Computed values

DFT (r2SCAN) predicts that Ga2 Mg6 N1 [Fm$\bar{3}$m, no. 225] has a volume per atom of 17.5 A^3/atom.
HSE06+D3(BJ) gives Cl2 P1 Rh1 [P3m1, no. 156] a volume per atom of 19.1 A^3/atom.
hybrid DFT (HSE06) gives Au2 Sn1 Ti1 [P4/mmm, no. 123] a volume per atom of 18.2 A^3/atom.
PET-MAD-S 1.6 (machine-learned potential) predicts that Au1 Sn1 [I4/mmm, no. 139] has a volume per atom of 23.5 A^3/atom. When Au1 Sn1 (P63/mmc) is measured, the volume is 22.35 Å³/atom (diffraction).
OFR2 predicts that ScLi2Sb [P4/mmm] has a volume per atom of 19.6 A^3/atom.
hybrid DFT (HSE06) predicts that Y$_2$Ge$_2$O$_7$ (yttrium digermanate) [C2/m, no. 12] has a volume per atom of 14.1 A^3/atom. When Y2Ge2O7 (P41212) is measured, the volume is 13.02 Å³/atom (diffraction).
DFT (PBEsol) predicts that In4BiSb3S12 [Pm] has a volume per atom of 23.3 A^3/atom.
DFT (LDA) gives Mg2 S3 Sr1 [P$\bar{3}$m1, no. 164] a volume per atom of 19.7 A^3/atom.
hybrid DFT (HSE06) predicts that ordered CaGa$_{0.5}$Al$_{0.5}$ [Cmcm, no. 63] has a volume per atom of 25.1 A^3/atom.
PET-OMAD-S (machine-learned potential) predicts that CdAs$_2$ (cadmium diarsenide) [Pna2$_1$, no. 33] has a volume per atom of 27.1 A^3/atom.
DFT (PBEsol) predicts that Sc$_2$S$_3$ (discandium trisulfide) [C2/m, no. 12] (-0.75% uniaxial strain along [010]) has a volume per atom of 20.6 A^3/atom.
DFT (r2SCAN) gives K2NaIrH6 [Fm-3m] (-1.6% biaxial strain in the (110) plane) a volume per atom of 12.6 A^3/atom.
hybrid DFT (HSE06) predicts that Ti3Fe2Pd [P4/mmm] has a volume per atom of 13.6 A^3/atom.
hybrid DFT (HSE06) predicts that Ag1 In1 O8 Se2 [C2/m, no. 12] has a volume per atom of 15.6 A^3/atom.
PET-MAD-S 1.6 (machine-learned potential) gives As4 B1 Ga2 In1 [R3m, no. 160] (-0.8% biaxial strain in the (0001) plane) a volume per atom of 21.5 A^3/atom.
B1WC gives CdS (cadmium monosulfide) [P3$_1$21, no. 152] a volume per atom of 21.8 A^3/atom. When CdS (F-43m) is measured, the volume is 24.81 Å³/atom (diffraction).